## Ca2Mn2CuNiAs4 [I212121]
DFT-r2SCAN results
volume: 18.4 Å³/atom

## YGaAl2 [P4/mmm]
DFT-HSE06 results
volume: 19.1 Å³/atom

## tetragonal ZrNi2Ge2 [#139]
PET-OMat-S (machine-learned potential) results
volume: 14.9 Å³/atom

## Mn2Fe3Al3 [Immm]
DFT-PBEsol results
volume: 11.1 Å³/atom

## tetragonal Cu4La2P3 [#119]
PET-OMat-S (machine-learned potential) results
volume: 17.8 Å³/atom

## trigonal GaInAsSb [#156]
DFT-HSE06 results
volume: 28.6 Å³/atom

## orthorhombic SnCoTi [#62]
DFT-PBEsol results
volume: 16.5 Å³/atom
experimental value: SnCoTi (F-43m): volume = 17.97 Å³/atom (diffraction)

## orthorhombic SnCoFeCuGe [#51]
DFT-PBEsol results
volume: 13.8 Å³/atom